{"formula": "C₁₅H₁₄O₂", "sg": "#2", "xc": "r²SCAN+rVV10 shifted to the HSE06 gap", "long-wavelength refractive index": 1.83, "high-frequency dielectric constant ε∞": 3.34, "n at 589 nm": 1.90, "birefringence Δn at long wavelengths": 0.387, "birefringence value (Δn) at λ = 589 nm": 0.485, "Abbe value": 13}
{"formula": "CaCoO₈Se₂", "sg": "#148", "xc": "r²SCAN+U shifted to the HSE06 gap", "long-wavelength refractive index": 1.86, "high-frequency dielectric constant ε∞": 3.46, "n at 589 nm": 1.89, "birefringence Δn at long wavelengths": 0.053, "birefringence value (Δn) at λ = 589 nm": 0.058, "Abbe value": 40}
{"formula": "As₂O₈PbTh", "sg": "#12", "xc": "r²SCAN shifted to the HSE06 gap", "long-wavelength refractive index": 1.84, "high-frequency dielectric constant ε∞": 3.38, "n at 589 nm": 1.87, "birefringence Δn at long wavelengths": 0.081, "birefringence value (Δn) at λ = 589 nm": 0.085, "Abbe value": 37}
{"formula": "Mg₂MnO₄", "sg": "#65", "xc": "r²SCAN+U shifted to the HSE06 gap", "long-wavelength refractive index": 2.02, "high-frequency dielectric constant ε∞": 4.07, "n at 589 nm": 2.09, "birefringence Δn at long wavelengths": 0.206, "birefringence value (Δn) at λ = 589 nm": 0.240, "Abbe value": 19}
{"formula": "F₃V", "sg": "#88", "xc": "r²SCAN+U shifted to the HSE06 gap", "long-wavelength refractive index": 1.47, "high-frequency dielectric constant ε∞": 2.16, "n at 589 nm": 1.50, "Abbe value": 15, "direct optical absorption onset E_onset at 1 μm⁻¹ [eV]": 3.31, "theoretical absorption onset relative to the band gap [eV]": 0.31, "experimental value": "F3V (R-3c): refractive index = 1.536 (at 589 nm, in the basal plane)"}
{"formula": "HfK₃S₈Sm₃", "sg": "#166", "xc": "r²SCAN+rVV10 shifted to the HSE06 gap", "long-wavelength refractive index": 2.21, "high-frequency dielectric constant ε∞": 4.88, "n at 589 nm": 2.34, "birefringence Δn at long wavelengths": 0.164, "birefringence value (Δn) at λ = 589 nm": 0.213, "Abbe value": 12}
{"formula": "BaSrNb4O12", "sg": "P4/mmm", "xc": "r²SCAN shifted to the HSE06 gap", "long-wavelength refractive index": 2.27, "high-frequency dielectric constant ε∞": 5.15, "n at 589 nm": 2.39, "birefringence Δn at long wavelengths": 0.000, "birefringence value (Δn) at λ = 589 nm": 0.000, "Abbe value": 14, "experimental value": "Ba0.5Sr0.5Nb2O6 (alloy, P4bm): refractive index = 2.3123 (single crystal, at 632.8 nm, in the basal plane, 298 K), size of the birefringence = 0.039 (single crystal, at 632.8 nm, 298 K)"}
{"formula": "MgO₆TaV₂", "sg": "#1", "xc": "r²SCAN+U shifted to the HSE06 gap", "long-wavelength refractive index": 2.45, "high-frequency dielectric constant ε∞": 5.98, "n at 589 nm": 1.74, "birefringence Δn at long wavelengths": 0.440, "birefringence value (Δn) at λ = 589 nm": 1.471, "direct optical absorption onset E_onset at 1 μm⁻¹ [eV]": 1.57}
{"formula": "hübnerite (MnO₄W)", "xc": "r²SCAN+U shifted to the HSE06 gap", "long-wavelength refractive index": 2.25, "high-frequency dielectric constant ε∞": 5.06, "n at 589 nm": 2.35, "birefringence Δn at long wavelengths": 0.172, "birefringence value (Δn) at λ = 589 nm": 0.208, "Abbe value": 15, "experimental value": "refractive index = 2.22 (huebnerite, at 589 nm), electronic permittivity = 5.59 (monoclinic wolframite-type, single crystal, along a, 10 K, polarized infrared reflectivity), size of the birefringence = 0.13 (hübnerite, single crystal, at 589 nm)"}
{"formula": "CeNaSTe", "sg": "#160", "xc": "r²SCAN+rVV10 shifted to the HSE06 gap", "long-wavelength refractive index": 2.32, "high-frequency dielectric constant ε∞": 5.37, "n at 589 nm": 2.46, "birefringence Δn at long wavelengths": 0.115, "birefringence value (Δn) at λ = 589 nm": 0.157, "direct optical absorption onset E_onset at 1 μm⁻¹ [eV]": 2.36}
{"formula": "MnSnF6", "sg": "Fm-3m", "xc": "r²SCAN+U shifted to the HSE06 gap", "long-wavelength refractive index": 1.42, "high-frequency dielectric constant ε∞": 2.01, "n at 589 nm": 1.43, "Abbe value": 43, "direct optical absorption onset E_onset at 1 μm⁻¹ [eV]": 4.60, "theoretical absorption onset relative to the band gap [eV]": 0.67}
{"formula": "Ba₂HgO₂Se₂Zn", "sg": "#156", "xc": "r²SCAN shifted to the HSE06 gap", "long-wavelength refractive index": 2.34, "high-frequency dielectric constant ε∞": 5.46, "n at 589 nm": 2.62, "birefringence Δn at long wavelengths": 0.241, "birefringence value (Δn) at λ = 589 nm": 0.454, "direct optical absorption onset E_onset at 1 μm⁻¹ [eV]": 1.89}